{"compound": "Sn2PbBaO6", "space_group": "#38", "system": "(001) in-plane biaxial strain of +1.6%", "method": "rev-vdW-DF2", "ΔE vs. the undeformed cell [meV/atom]": 5.857, "direction-averaged in-plane stress σip (positive for tension) [GPa]": 4.279}
{"compound": "GaScO3", "space_group": "#12", "system": "ε_[100] = -2%, uniaxial", "method": "PBE", "remark": "doubtful", "harmonic mean of the directional hole effective masses [m_0]": 1.323}
{"compound": "Mo3WS6Te2", "space_group": "#44", "system": "(010) in-plane biaxial strain of -3%", "method": "r2SCAN+D3(BJ)", "remark": "doubtful: the gap is so narrow that the bands may be inverted", "CBM effective mass [m_0]": 0.48}
{"compound": "fcc Mg", "method": "PBEsol", "calculated density [g/cc]": 1.785, "mean NN distance [Å]": 3.174, "cell parameter a [Å]": 4.489, "mean bond length between the Mg site and its 12 nearest neighbours [Å]": 3.174, "lab value": "Mg (HCP, P63/mmc): density 1.74 g/cm³ (298 K)"}
{"compound": "Al2Ga2NP3", "space_group": "#6", "method": "PBE", "volume per atom [Å³/atom]": 18.3}
{"compound": "PdCa2O3", "space_group": "#71", "system": "at the lattice parameters of Sr2PdO3", "method": "PBE", "mean NN distance [Å]": 2.179, "mean bond length between the Ca site and its 7 nearest neighbours [Å]": 2.642}
{"compound": "AlYScN3", "space_group": "#107", "method": "PBE", "E_f [eV per atom]": -1.38}
{"compound": "SrClI", "space_group": "#216", "method": "r²SCAN", "harmonic mean of the directional hole effective masses [m_0]": 0.904}
{"compound": "Hg4SSeTe2", "space_group": "P3m1", "method": "PBE", "lowest zone-center optical phonon frequency (negative if imaginary) [1/cm]": 14.95}
{"compound": "Co8MoNb2Ta", "space_group": "#160", "system": "(0001) in-plane biaxial strain of -2%", "method": "PBEsol", "DOS near EF (about ±0.4 eV) [states/eV per atom]": 1.482, "ΔE vs. the undeformed cell [meV/atom]": 17.13, "direction-averaged in-plane stress σip (positive for tension) [GPa]": -11.07}
{"compound": "CdO", "space_group": "#136", "method": "PET-OMat-S (machine-learned potential)", "volume per atom [Å³/atom]": 17.9, "lab value": "CdO (Fm-3m): volume 12.95 Å³/atom (diffraction)"}
{"compound": "SnCdO2", "space_group": "#99", "system": "at the lattice parameters of MgSnO2", "method": "LDA", "calculated energy gap [eV]": 0.39}